DFT results

Calculations on Rb2MnCl6 [Fm-3m] (moments aligned ↑↑↓↓) with DFT-LDA yield a net magnetization of 0.00 μ_B/atom. With AM05, we obtain for RbCl2 [I4/mmm] (+3% biaxial strain parallel to (110), zero out-of-plane strain) a direction-averaged hole mass mh (harmonic mean) of 2.598 mₑ, an E_strained − E_unstrained of 4.518 meV per atom and a mean in-plane stress σ∥ (positive = tensile) of 0.618 GPa. With WC, we obtain for MgInSnP [P4mm] (remark: doubtful: it includes the strain energy of another functional's geometry) a ΔHf of -0.10 eV/atom. Calculations on Na2OsCl6 [R-3] (-0.5% isotropic strain within the (0001) plane) with PBEsol+SOC yield a highest spin magnetic moment among all atomic sites of 1.057 Bohr magnetons and a maximum absolute local orbital moment of 0.351 Bohr magnetons. With DFT (PBEsol), we obtain for Fe3Al2Sn [P-3m1] a net magnetization of 0.18 μ_B/atom. Calculations on B2 FeRh [Pm-3m] with r2SCAN meta-GGA yield a D(E) averaged from about 0.4 eV below to about 0.4 eV above EF of 0.791 states/eV per atom, an electron spin polarization in an energy window around EF of -78.82 % and a highest spin magnetic moment among all atomic sites of 3.440 Bohr magnetons. Measurements on it find an ordered moment of 3.3 μB (CsCl type, for Fe, antiferromagnetic phase, neutron diffraction). With r2SCAN+D3(BJ), we obtain for Hf3TiSe8 [R-3m] (at 6 GPa) a V/N of 22.1 Å³/atom. Calculations on Sr2Fe2BiPN [Cm] with DFT (PBEsol) yield a P-site bond length averaged over the 3 nearest neighbours of 2.265 Å. With DD-RSH-CAM, we obtain for NaBrF2 [R-3m] a computed band-gap energy of 6.08 eV. With TM, we obtain for Ba4Sn [I4/m] a D(E) averaged from about 0.2 eV below to about 0.2 eV above EF of 1.017 states/eV per atom. Calculations on CaLa2ZrO6 [R3] with MACE-MPA-0+D3(BJ) (machine-learned potential) yield a K0 of 110 GPa. Calculations on GeSeO [P31] with HSE06 hybrid DFT yield a computed band-gap energy of 2.51 eV. With DFT (PBEsol), we obtain for ScPd2Cd [Fm-3m] a reflectance at 589 nm of 39.26 %, a real part of the complex refractive index at 589 nm of 2.233, an imaginary part of the refractive index at 589 nm of 2.062, a real part of the complex refractive index at 193 nm of 1.061 and an imaginary part of the refractive index at 193 nm of 1.835. Calculations on Ce2PdRh5B2 [I4/mmm] with DFT (PBEsol) yield a mass per unit volume of 10.35 g/cm^3, an average nearest-neighbour interatomic distance of 2.268 Å, a lattice parameter along the a axis of 5.936 Å, a unit cell dimension c of 8.407 Å and a Pd-site bond length averaged over the 2 nearest neighbours of 2.130 Å. With PBEsol+SOC, we obtain for SnVPt2Se8 [P2/m] a highest spin magnetic moment among all atomic sites of 1.408 Bohr magnetons and a maximum absolute local orbital moment of 0.042 Bohr magnetons. With OFR2, we obtain for Ti4Al3 [P6/mmm] (uniaxially strained by +2% along [11-20], zero transverse strain) a D(E) averaged from about 0.2 eV below to about 0.2 eV above EF of 0.576 states/eV per atom. With vdW-DF-cx, we obtain for HfTiPt3Ni3 [Fmmm] (P = 6 GPa) a D(E) averaged from about 0.4 eV below to about 0.4 eV above EF of 0.494 states/eV per atom. Calculations on RuSe4 [C2/m] with r2SCAN meta-GGA yield a V/N of 21.7 Å³/atom. With HSEsol, we obtain for Ni4In2SnSb [Pm] a D(E) averaged from about 0.2 eV below to about 0.2 eV above EF of 0.334 states/eV per atom. With EAM (force field), we obtain for Co3Cu5 [P4/mmm] a wavenumber of the lowest-lying optical phonon at the Brillouin zone centre (negative if imaginary) of 67.81 cm-1. With DFT (PBEsol), we obtain for YMn3Al3GaO12 [R-3] (spins up-up-down) an average nearest-neighbour interatomic distance of 1.928 Å. Calculations on Ir2CoNiAl4 [P4mm] with HSE12 yield a computed band-gap energy of 0.00 eV. Calculations on an atomically thin sheet of tin selenide (SnSe) (biaxially strained in plane by +3%) with r2SCAN meta-GGA (remark: doubtful: it relaxed to a cell whose proportions differ from the given one's by over 8%) yield a computed direct band gap of 1.765 eV. With CHGNet 0.3.0 (machine-learned potential), we obtain for NpPd2Si2 [I4/mmm] (+1.2% biaxial strain in the (110) plane) (remark: not the ground state) a V/N of 17.1 Å³/atom. With HSE06+D3, we obtain for C8H20AuF6N4P [C2/m] (P = 1 GPa) (remark: doubtful) a direction-averaged hole mass mh (harmonic mean) of 3.393 mₑ. Calculations on RuNi2Pt2Pd [P4/mmm] with HSE06 hybrid DFT yield a D(E) averaged from about 0.2 eV below to about 0.2 eV above EF of 0.485 states/eV per atom, an electron spin polarization in an energy window around EF of -9.06 % and a highest spin magnetic moment among all atomic sites of 1.240 Bohr magnetons. Calculations on NbW4Mo5 [P4/mmm] (+2% axial strain in the [001] direction) with r2SCAN meta-GGA yield a D(E) averaged from about 0.2 eV below to about 0.2 eV above EF of 0.573 states/eV per atom and an axial stress under uniaxial loading (tensile positive) of 8.073 GPa. With evGW0@r2SCAN, we obtain for LiAg2TaSe4 [I-4] a computed direct band gap of 2.829 eV. Calculations on CoRu2Ag [P4/mmm] with PET-OMat-S (machine-learned potential) (remark: without LO-TO splitting) yield an ω_max(Γ) of 213 cm-1. Calculations on silver (Ag) (+0.75% isotropic strain within the (111) plane) with r2SCAN meta-GGA (remark: doubtful: the k-mesh, or the interpolation on it, may be too coarse) yield a lattice parameter along the a axis of 4.116 Å, a mass per unit volume of 10.28 g/cm^3, an average nearest-neighbour interatomic distance of 2.897 Å, a smallest first-neighbour distance of silver of 2.897 Å and a strain along the (111) plane normal of -0.673 %. Measurements on unstrained Ag (Fm-3m) find a density of 10.5 g/cm³ (pure). Measurements on unstrained Ag (fcc, Fm-3m) find a = 4.086 Å. Calculations on Cu2HgSiS2TeSe [P1] (-1.5% isotropic strain within the (001) plane) with r2SCANh yield a computed band-gap energy of 1.17 eV. With MS-B86bl, we obtain for Ni5Mn3 [I4/mmm] a computed band-gap energy of 0.00 eV.